Calculated properties

rSCAN run on ordered W0.5Mo0.5N (P6_3/mmc) finished: calculated band gap = 0.0 eV
r²SCANh run on M'-DyTaO4, under uniaxial strain of -2% in the [010] direction (remark: not the ground state) finished: calculated band gap = 3.9 eV
DFT-PBE run on TaGe2 (I4/mmm), at 9 GPa finished: calculated band gap = 0.0 eV [experiment: TaGe2 (C40, P6222) at ambient pressure: band gap = 0 eV (a metal, no gap)]
DFT-PBE run on HfSn3S6Se2 (Cm), lattice fixed to that of TiSn3S6Se2 finished: calculated band gap = 0.3 eV
PBE0 run on ordered MgSe0.4Te0.6 (C2/m), +1.12% shear deformation between [100] and [010] finished: calculated band gap = 2.2 eV
SCAN run on cubic perovskite CsHgF3 finished: calculated band gap = 1.0 eV
HSEsol run on B2NP (P3m1), uniaxially strained by +3% along [0001], zero transverse strain finished: calculated band gap = 0.9 eV
DFT-PBE run on CoAl (R-3m), -0.5% (0001) biaxial strain finished: calculated band gap = 0.0 eV [experiment: unstrained CoAl (Pm-3m): band gap = 0 eV (metallic, no gap)]
DFT-PBE run on CrTe2, two-dimensional (2D) nanosheet, uniaxially strained in-plane by +4%, normal to a shortest lattice vector, remaining dimensions unchanged finished: calculated band gap = 0.0 eV
HSE06@PBE run on SnHfSi2O8 (Imm2), -0.8% (001) biaxial strain finished: calculated band gap = 4.9 eV
rVV10 run on Ta2Re2SeTe7 (P3m1), at 4.5 GPa finished: calculated band gap = 0.0 eV
DFT-r2SCAN run on MgS (P63mc) finished: calculated band gap = 4.2 eV
DFT-r2SCAN run on CdS (P3m1), -3% (0001) biaxial strain finished: calculated band gap = 1.5 eV [experiment: unstrained CdS (hexagonal, P63mc): band gap = 2.42 eV]
GW (G0W0@PBE) run on ordered Hf0.5Zr0.5O2 (Cmmm), ε_biax = +1.5% in the (001) plane, all other strains zero finished: calculated band gap = 5.0 eV
DFT-HSE06 run on NaCuH2O2 (C2) finished: calculated band gap = 3.6 eV
DFT-HSE06 run on cubic CdSe (F-43m) finished: calculated band gap = 1.4 eV [experiment: band gap = 1.7 eV (zincblende, 300 K)]
DFT-PBEsol run on gamma-CuBr (F-43m), ε_biax = +3% in the (001) plane, all other strains zero finished: calculated band gap = 0.3 eV [experiment: unstrained CuBr (cubic, F-43m): band gap = 2.94 eV (300 K, direct)]
HSE03 run on NbAs (I41md), +1.5% biaxial strain in the (100) plane finished: calculated band gap = 0.0 eV [experiment: unstrained NbAs (I41md): band gap = 0 eV (a metal, no gap)]
DFT-PBE run on Ti3Co3GeSi2 (P-6) finished: calculated band gap = 0.0 eV
DFT-r2SCAN run on Zr2Ti3N5 (R-3m), +1% biaxial strain in the (0001) plane finished: calculated band gap = 0.0 eV
DFT-HSE06 run on HfSi3O8 (P3m1) finished: calculated band gap = 6.0 eV
revPBE run on cubic CaTiO3 (Pm-3m) finished: calculated band gap = 1.9 eV [experiment: CaTiO3 (orthorhombic perovskite, Pnma): band gap = 3.5 eV]
DFT-PBE run on Ga6PAs2Sb3 (Pm) finished: calculated band gap = 0.0 eV
DFT-PBEsol run on CuPt-ordered Ga2AsSb (R3m), +0.8% biaxial strain in the (11-20) plane finished: calculated band gap = 0.0 eV [experiment: unstrained GaAs0.5Sb0.5 (alloy, F-43m): band gap = 0.81 eV]